Crystal & Space group & Theory & Remark & Calculated band gap [eV] & experiment \\
\hline
Li2AuAs & P63/mmc & HSE06 hybrid DFT & - & 0.0 & - \\
HfMn6Ga2Ge4 & P6/mmm & r2SCAN meta-GGA & - & 0.0 & - \\
Rb2PdS6 & P42/m & DD-r2SCANH with spin-orbit coupling & - & 2.5 & - \\
cubic CsRbSn2I6 & Fm-3m & HSEsol & - & 0.5 & Cs0.5Rb0.5SnI3 (alloy, Pnma): band gap = 1.5 eV (film, photoluminescence peak) \\
orthorhombic CsLi4GaO4 & C2221 & DFT (PBE) & - & 3.7 & - \\
trigonal CsTm(SO4)2 & P-3m1 & HSE06 hybrid DFT & 4f levels left out & 7.5 & - \\
monoclinic Li2PbO2 & C2/c & HSE06 hybrid DFT & - & 3.2 & - \\
AgMg2AlS4 & Pmn21 & HSE06 hybrid DFT & - & 3.8 & - \\
beta2-Na2ThF6 & - & HSE06 hybrid DFT & - & 9.0 & - \\
orthorhombic La2DyCuS5 & Cmc21 & DFT (PBE) & 4f levels left out & 0.0 & - \\
hexagonal K3Sb & P63/mmc & r2SCAN+rVV10 & - & 0.8 & band gap = 1.1 eV (hexagonal, Na3As type, n-type) \\
monoclinic Rb3CuCl5 & C2/c & r2SCAN meta-GGA & - & 0.7 & - \\
monoclinic Ba2VSeS4 & C2/m & HSE06 hybrid DFT & - & 1.6 & - \\
RbCaCoH6 & F-43m & HSE06 hybrid DFT & - & 4.3 & - \\
NiPd2Zn & P4/mmm & r2SCAN meta-GGA & - & 0.0 & - \\
orthorhombic In2SnTeBr2 & Cmmm & r2SCAN+rVV10 & - & 0.5 & - \\